Simulation summary

infinite-layer SrCuO2 in P4/mmm (+1.5% uniaxial strain along [100]) was studied in PET-OMAD-S (machine-learned potential), where its wavenumber of the lowest-lying optical phonon at the Brillouin zone centre (negative if imaginary) equals 142.3 cm^-1.
orthorhombic Pb2S4SnZn in Pmm2 was studied in PET-MAD-S 1.6 (machine-learned potential) (remark: without LO-TO splitting), where its ω_max(Γ) equals 252 cm^-1.
MnP-type vanadium monosulfide (+1% equibiaxial strain in (001)) was studied in PBEsol, where its length of lattice vector a equals 5.828 Å, its b lattice parameter equals 3.181 Å, its unit cell dimension c equals 5.666 Å, its crystallographic density Dx equals 5.248 g/cm3, its average distance from each atom to its closest neighbor equals 2.309 Å and its shortest center-to-vertex distance in the S coordination polyhedron equals 2.309 Å. As measured, VS (Pnma) has a = 5.854, b = 3.31, c = 5.825 Å (diffraction, on the paper's own axes). As measured, unstrained VS (phase not stated) has a density of 4.89 g/cm³.
Within PBEsol, rhombohedral InNSc2 in R-3m is found to have a DOS near EF (about ±0.2 eV) of 0.524 states/eV per atom, an average vF of 4.513 10⁵ m/s, a Voigt–Reuss–Hill shear modulus of 69.98 GPa, a modulus of elasticity (Hill average) of 172.6 GPa, an elastic stiffness c11 of 220.7 GPa and an elastic stiffness c12 of 61.74 GPa.